Calculated properties

compound & symmetry & case & experimental value & theory & remark & ΔH$_{f}$ [eV per atom] \\
\hline
W2Ti2S3Se5 & P3m1 & - & - & PBE+D3(BJ) & - & -0.9 \\
V$_{3}$MoO$_{6}$ & No. 146 & - & - & LDA & doubtful: it includes the strain energy of another functional's geometry & -2.6 \\
ZrSnO$_{4}$ & - & 2D form & - & LDA & - & -2.6 \\
TiMoSi2 & Pmc21 & - & - & RPBE & doubtful: it includes the strain energy of another functional's geometry & -0.5 \\
WMoN$_{2}$Br$_{2}$ & No. 187 & - & - & PBE & doubtful: it includes the strain energy of another functional's geometry & 0.4 \\
Mg$_{2}$PBr & No. 187 & - & - & rev-vdW-DF2 & - & -0.3 \\
Ge$_{3}$Sb$_{2}$Se$_{3}$Te$_{3}$ & No. 12 & - & - & optB88-vdW & doubtful: it includes the strain energy of another functional's geometry & -0.1 \\
Ag$_{2}$ClBr & No. 123 & - & - & PBE & - & -0.2 \\
Pt$_{2}$Si & No. 194 & - & Pt2Si (I4/mmm): formation enthalpy -190 kJ/mol (298.15 K, calorimetry) & PBEsol & - & -0.5 \\
InNbCGe & R3m & - & - & PET-MAD-S 1.6 (machine-learned potential) & doubtful: it relaxed to a cell whose proportions differ from the given one's by over 8% & 0.4 \\
BaSrHfSnO$_{6}$ & No. 84 & - & - & PBEsol & doubtful: it includes the strain energy of another functional's geometry & -2.9 \\
In2Al2GaP5 & C2 & - & - & PBEsol & - & -0.4 \\
CaSrZr2O6 & Amm2 & - & - & SevenNet-0+D3(BJ) (machine-learned potential) & - & -3.3 \\
beta-Si3N4 & P63/m & started as P63 & formation enthalpy -1.226 eV/atom (powder, 298.15 K, fluorine combustion calorimetry) & r²SCAN+D4 & doubtful: it includes the strain energy of another functional's geometry & -1.4 \\
SnSiC$_{2}$ & No. 115 & - & - & LDA & - & 0.3 \\
Ho$_{3}$CrB$_{7}$ & No. 63 & - & - & PBE & - & -0.6 \\
NbSe$_{2}$F & No. 38 & - & - & PBEsol & - & -1.1 \\
PtAl$_{3}$ & No. 10 & - & - & PBE & - & -0.4 \\
Sn3Ge3N8 & R-3m & - & - & PBEsol & doubtful: it includes the strain energy of another functional's geometry & 0.0 \\
TaTiCN & No. 160 & - & - & revTPSS & doubtful: it includes the strain energy of another functional's geometry & -1.2 \\
Ga$_{3}$NPAs & No. 44 & - & - & rSCAN & doubtful: it includes the strain energy of another functional's geometry & -0.3 \\
SnPtTe$_{4}$ & No. 10 & - & - & r2SCAN & doubtful: it includes the strain energy of another functional's geometry & -0.3 \\
MgNi$_{4}$PbSi$_{2}$ & No. 187 & - & - & PBE & doubtful: it includes the strain energy of another functional's geometry & -0.3 \\
3C-SiC & No. 216 & - & formation enthalpy -65.3 kJ/mol, or -0.338 eV/atom (β, cubic, 298 K) & PBE & - & -0.2 \\
WRe$_{3}$O$_{12}$ & No. 25 & - & - & LDA & doubtful: it includes the strain energy of another functional's geometry & -1.9 \\
Sn$_{2}$SeTe$_{3}$ & No. 156 & - & - & PBE+D3(BJ) & - & -0.1 \\
Li$_{2}$GaAl$_{3}$ & No. 47 & - & - & PET-OMat-S (machine-learned potential) & - & 0.1 \\
AgSbO2 & C2/m & - & - & SevenNet-0 (machine-learned potential) & - & -0.9 \\
PbSb2O6-type CaSb2O6 & P-31m & - & - & LDA & doubtful: it includes the strain energy of another functional's geometry & -2.2 \\
In$_{2}$AlAs$_{2}$Sb & No. 44 & - & - & PET-MAD-S 1.6 (machine-learned potential) & - & -0.3 \\
Al$_{4}$P$_{3}$As & No. 8 & - & - & PET-OMat-S (machine-learned potential) & - & -0.6 \\
LaYO3 & P3m1 & - & - & PBE & - & -3.5 \\